DFT results

According to hybrid DFT (HSE06), the N_C defect (site 1 of 2) in Ta₄GaC₃ (P6₃/mmc) (doped with 16.7% nitrogen) has a N(E) within ~0.4 eV of EF of 0.262 states/eV per atom.
According to DFT (PBEsol), the Au_W defect in hP12-WB₂ (P6₃/mmc) (doped with 25% gold) has a N(E) within ~0.4 eV of EF of 0.264 states/eV per atom.
At the rev-vdW-DF2 level, the Si_Sb defect in BiSbTe (Pnma) (1/8 substitution) shows a ΔE_sub of 1.07 eV.
At the SCAN+rVV10 level, the Te_Bi defect in rhombohedral Ba₂BiTaO₆ (1/4 substitution) (remark: doubtful: it includes the strain energy of another functional's geometry) shows a ΔE_sub of 1.72 eV.
According to DFT (PBEsol), the Nb_Ti defect in TiPt₇ (C2/m) (1/4 substitution) has a ΔE_sub of 0.84 eV.
At the r²SCAN+SOC level, Sr₂Au₂PAs(112̄0) (P6̄m2) (film thickness 11.0 Å) shows a VBM depth below vacuum of 3.80 eV.
At the SevenNet-0 (machine-learned potential) level, the As_Si defect in SmCuSi (P6₃/mmc) (1/8 substitution) shows a ΔE_sub of -1.09 eV.
At the DFT (r2SCAN) level, Zr4NbC4 (I4/m) shows a N(E) within ~0.2 eV of EF of 0.468 states/eV per atom.
According to PET-MAD-S 1.6 (machine-learned potential), Ba₂La₄As₃N₂ (I4/mmm) has a formation energy per atom of -1.53 eV/atom.
At the HISS level, Au₄Ag₂Li₃ (C2/m) shows a N(E) within ~0.4 eV of EF of 0.212 states/eV per atom.
According to DFT (LDA), the Sr_K defect in K₂Pt (Fm3̄m) (1/16 substitution) (remark: doubtful: it includes the strain energy of another functional's geometry) has a ΔE_sub of -1.06 eV.
At the DFT (r2SCAN) level, GaSb(100) (I4̄m2) (film thickness 13.6 Å) shows an average nearest-neighbor distance of 2.807 Å, a slab thickness d between the centres of the outermost atoms of 11.21 Å and a minimum nearest-neighbour distance of 2.788 Å.
At the r²SCAN+D3(BJ)-ATM+SOC level, ThIrSi3 (I4mm) shows a volume per atom of 17.5 A^3/atom.
At the hybrid DFT (HSE06) level, the neutral V_Ti defect in CsTiTe₂ (C2/c) (32-site supercell) shows a calculated largest energy gap near the Fermi level of 1.388 eV, a calculated electronic gap between occupied and empty levels of 1.388 eV, a total spin magnetic moment of the cell of 4 μ_B and a largest atomic spin magnetic moment of 0.950 μ_B.
At the DFT (PBEsol) level, Y₂Co₃Ge (P6₃/mmc) shows a stiffness matrix element C33 of 232.6 GPa, a stiffness matrix element C44 of 48.40 GPa, an isotropic Poisson ratio (VRH) of 0.294, a longitudinal wave speed cL in a polycrystal of 5.377 km/s, a transverse elastic wave velocity in the polycrystal of 2.905 km/s and a Debye temperature ΘD from the average sound velocity of 390.7 K.
According to DFT (PBEsol), the (0001) facet of heazlewoodite (Ni₃S₂) (film thickness 7.0 Å) has a calculated band gap Eg of 0.00 eV. When bulk Ni3S2 (R32) is measured, the band gap is 0 eV (a metal, no gap).
At the PET-OMat-S (machine-learned potential) level, the Fe_Sn defect in NiAs-type PtSn (1/16 substitution) shows a ΔE_sub of 1.84 eV.
According to hybrid DFT (HSE06), Ru₂Co₃Ni(112̄0) (P3m1) (film thickness 6.5 Å) (remark: doubtful: it includes the strain energy of another functional's geometry) has a surface energy of 2.22 J/m².
According to PBEsol+U, V substituting for Sn in SrCaSn2O6 (Pmn21) (1 in 8) has a total spin magnetic moment of the cell of 1 μ_B and a largest atomic spin magnetic moment of 0.954 μ_B.
According to hybrid DFT (HSE06), a neutral Te vacancy (site 4 of 7) in Zn8STe7 (R3m) (48-atom cell) (remark: doubtful: the cells may differ in a second way, such as a distortion that only some of them made, so their differences needn't come from the stated change) has a calculated largest energy gap near the Fermi level of 1.435 eV and a calculated electronic gap between occupied and empty levels of 1.435 eV.
At the HSEsol level, Ti₅Au₂Al(100) (I4/mmm) (film thickness 6.0 Å) shows a N(E) within ~0.2 eV of EF of 0.579 states/eV per atom.
According to DFT (LDA), MgAs₂O₆(112̄0) (P3̄1m) (film thickness 7.2 Å) has an EA of 5.88 eV.
According to HISS, Ge₃Se₂Te(010) (P2₁/m) (film thickness 6.1 Å) has a calculated minimum direct energy gap of 1.094 eV.
At the PET-MAD-S 1.6 (machine-learned potential) level, the neutral Mo_Al defect (next to 10 Mo and 2 Nb) in Nb₃Mo₉Al₄ (P4̄m2) (supercell size: 32 atoms, reference: pure elements) shows a formation enthalpy of 1.45 eV.